{"formula": "rocksalt titanium monocarbide", "xc": "r2SCAN+rVV10", "net magnetization [μ_B/atom]": 0.00}
{"formula": "Li3UO4 (lithium uranium oxide)", "sg": "I4/mmm, no. 139", "xc": "derived from r2SCAN and from harmonic phonons (PBEsol)", "volumetric heat capacity at 298 K (PBEsol, harmonic approximation) [MJ/(m³·K)]": 3.23}
{"formula": "CaY3Pd4 intermetallic", "sg": "Im-3m, no. 229", "xc": "DFT-PBEsol", "net magnetization [μ_B/atom]": 0.00}
{"formula": "PtZnGe (platinum zinc germanide)", "sg": "P4_2/mmc, no. 131", "xc": "DFT-r2SCAN", "crystallographic density Dx [g cm⁻³]": 10.67, "cohesive energy of the solid [eV atom⁻¹]": 4.09, "density of states at the Fermi energy [per eV per atom]": 0.404}
{"formula": "Sn4P3 (tetratin triphosphide)", "sg": "R-3m, no. 166", "xc": "linear response in PBEsol", "λe-ph": 0.39}
{"formula": "KMo2SbO8", "sg": "P-1", "xc": "DFT-r2SCAN", "net magnetization [μ_B/atom]": 0.00}
{"formula": "TlLaTe2 (thallium lanthanum telluride)", "sg": "R-3m, no. 166", "xc": "DFT-HSE06", "calculated bandgap energy [eV]": 1.33}
{"formula": "YGaGe (yttrium gallium germanide)", "sg": "I4_1md, no. 109", "xc": "r2SCAN+rVV10", "width of the hyperbolic energy window [eV]": 0.00, "C*": 6, "CIELAB L*": 78, "a* value": 0.00, "b* color value (+ yellow, − blue)": 6, "minimum plasma frequency over polarization directions [eV]": 2.67}
{"formula": "gamma-TiFeH2", "sg": "Cmmm, no. 65", "xc": "DFT-r2SCAN", "mean atomic volume [Å³ per atom]": 7.7, "experiment": "TiFeH2 (P2/m): volume 7.78 Å³/atom (diffraction)"}
{"formula": "Fe2MnSi (iron manganese silicide)", "sg": "Fm-3m, no. 225", "xc": "DFT-r2SCAN", "net magnetization [μ_B/atom]": 0.00, "experiment": "saturation moment per atom 0.625 μB (isothermal magnetization at 100 K)"}
{"formula": "SrNi2P2", "sg": "I4/mmm", "xc": "DFT-PBEsol", "crystallographic density Dx [g cm⁻³]": 5.91, "density of states at the Fermi energy [per eV per atom]": 0.47}
{"formula": "LiSnP (lithium tin phosphide)", "sg": "R3m, no. 160", "xc": "DD-r2SCANH with spin-orbit coupling", "calculated bandgap energy [eV]": 1.09}
{"formula": "ErTeI", "sg": "Pmmn", "case": "temperature: 300, carriers: holes, doping: 19", "xc": "r2SCAN's bands with HSE06's correction to the gap (with spin-orbit coupling)", "remark": "4f levels left out", "calculated electronic band gap Eg with SOC included [eV]": 1.59}
{"formula": "ThIrC (thorium iridium carbide)", "sg": "P4_2/mmc, no. 131", "xc": "DFT-PBE", "crystallographic density Dx [g cm⁻³]": 13.16, "E_compound − E_competing phases [meV per atom]": 128, "cohesive energy of the solid [eV atom⁻¹]": 7.70, "density of states at the Fermi energy [per eV per atom]": 0.38}
{"formula": "AgSb2Se3I", "sg": "P2_1/m, no. 11", "xc": "DFT-r2SCAN", "net magnetization [μ_B/atom]": 0.00}
{"formula": "AcOBr (actinium oxybromide)", "sg": "P4/nmm, no. 129", "xc": "r2SCAN+rVV10", "net magnetization [μ_B/atom]": 0.00}
{"formula": "RbPSe2", "sg": "Imm2, no. 44", "xc": "the Bethe-Salpeter equation (on r2SCAN's bands)", "lowest singlet exciton binding energy from the Bethe–Salpeter equation [eV]": 2.189, "E(first bright exciton) − E(S1) [meV]": 1244, "total oscillator strength density of the lowest-lying bright exciton [per nm³]": 0.73, "oscillator strength of the first bright exciton along its strongest polarization direction [per nm³]": 2.2, "ΔEST [meV]": 594.2}
{"formula": "CsSnI2Cl", "sg": "Pnma", "xc": "r2SCAN+rVV10", "electron DOS mass [m₀]": 2.76, "smallest principal value of the conduction-band effective mass tensor [m₀]": 0.25, "effective electron mass mn* in the direction of largest mass [m₀]": 15.38, "energy of the next band above the CBM at the same k-point, relative to the CBM [eV]": 0.03, "hole density-of-states effective mass [m₀]": 1.99, "effective hole mass mh* along the direction of smallest mass [m₀]": 0.49}
{"formula": "MgB2C2", "sg": "P-3m1, no. 164", "xc": "DFT-HSE06", "calculated direct gap Eg^dir [eV]": 3.97}
{"formula": "rocksalt sodium iodide", "xc": "r2SCAN+rVV10", "mean atomic volume [Å³ per atom]": 32.7, "experiment": "volume 33.90 Å³/atom (diffraction)"}
{"formula": "Pd2As", "sg": "P-62m", "xc": "PBEsol with the coupling to phonons", "Sommerfeld constant γ [mJ/(mol K²)]": 8.44}
{"formula": "VWP2 (vanadium tungsten phosphide)", "sg": "P6_3/mmc, no. 194", "xc": "r2SCAN, for the best-conducting or the mean polarisation", "lowest plasmon excitation energy (polarization-averaged or polarized along the best-conducting direction) [eV]": 22.66}
{"formula": "Li4CdP2 (lithium cadmium phosphide)", "sg": "R-3m, no. 166", "xc": "r2SCAN+rVV10", "remark": "without LO-TO splitting", "highest phonon wavenumber at q = 0 (without LO–TO splitting) [cm-1]": 417}
{"formula": "TiWB2O8", "sg": "I-4m2", "xc": "DFT-r2SCAN", "net magnetization [μ_B/atom]": 0.00}